Calculated properties

Q: What does LDA give for wolframite InTaO4 (space group No. 13) (remark: doubtful: it includes the strain energy of another functional's geometry)?
A: The formation energy from the elements is -2.7 eV atom⁻¹.

Q: What does PBEsol give for marcasite-type CuSe2?
A: The lattice parameter along the a axis is 4.971 Å, the cell parameter along the b axis is 6.109 Å and the cell parameter along the c axis is 3.727 Å.
Measurements on it find a = 5.023, b = 6.196, c = 3.747 Å (diffraction, on the paper's own axes).

Q: What does PBEsol give for Ag2BiNbO6 (space group R3)?
A: The volume is 14 Å^3/atom.

Q: What does PBE give for the rock-salt PbSe(001) surface (12.2 Å thick layer)?
A: The theoretical direct gap Eg,dir is 0.953 eV.
Experimentally, bulk PbSe (rocksalt, Fm-3m) has a smallest direct gap of 0.29 eV (300 K, direct).

Q: What does HSE06 give for the rock-salt RbF(001) surface (space group No. 225) (17.2 Å thick layer)?
A: The theoretical Eg is 6.5 eV.
In the lab, bulk RbF (Fm-3m) shows a band gap of 10.3 eV.

Task: estimate the HSE06 result for a two-dimensional structure of BiSbTe3.
Answer: IP 5.5 eV

Q: What does PBE give for the Hg_{Cd} defect (site 2 of 2) in MgCdZnS3 (space group No. 156) (1 of 6 replaced)?
A: The lattice parameter along the a axis is 4.017 Å, the cell parameter along the c axis is 19.78 Å, the average distance from the impurity site to the 4 nearest atoms is 2.559 Å and the relative variation of the volume per atom is 0.234 %.

Q: What does rev-vdW-DF2 give for WS3 (space group No. 130)?
A: The volume is 24 Å^3/atom.

Q: What does SevenNet-0 (machine-learned potential) give for the CaZrSb2(11-20) surface (space group No. 166) (8.4 Å thick layer)?
A: The surface energy σ is 0.7 J/m2.

Q: What does PBEsol give for the Ga3AlSb4(010) surface (space group No. 8) (6.5 Å thick layer)?
A: The vacuum work function is 4.7 eV.

Q: What does SCAN give for HfScW2VMo (space group No. 8)?
A: The near-Fermi-level density of states (DOS, window half-width ≈ 0.4 eV) is 1.136 states/eV per atom.

Q: What does PBEsol give for the (110) facet of potarite (PdHg) (space group No. 123) (12.7 Å thick layer)?
A: The vacuum work function is 4.6 eV.